Calculated properties

Crystal	Symmetry	System	Method	Mean atomic volume [Å³ per atom]	lab value
MgAuGa	P$\bar{6}$2m, no. 189	+1% biaxial strain in the (11-20) plane	r2SCAN meta-GGA	18	unstrained MgAuGa (P-62m): volume = 17.62 Å³/atom (296 K, diffraction)
hexagonal BaTiO3	P63/mmc	-	DFT (PBEsol)	13	volume = 13.21 Å³/atom (296 K, diffraction)